Simulation summary

MS2 gives Na₃MoO₄Cl in P4/nmm a calculated minimum direct energy gap of 4.68 eV.

B3LYP gives CTGS (calcium tantalum gallium silicate) an average volume per atom of 12.7 Å^3/atom. In experiments on it, the volume is 12.35 Å³/atom (diffraction).

LAK predicts that Zr₅Pb₃ in P6₃/mcm has an average volume per atom of 24.7 Å^3/atom. Experiment gives it a volume of 23.04 Å³/atom (diffraction).

BEEF-vdW predicts that FeB-type hafnium monosilicide has an average volume per atom of 17.1 Å^3/atom. Measurements on HfSi (Pnma) find a volume of 16.97 Å³/atom (diffraction).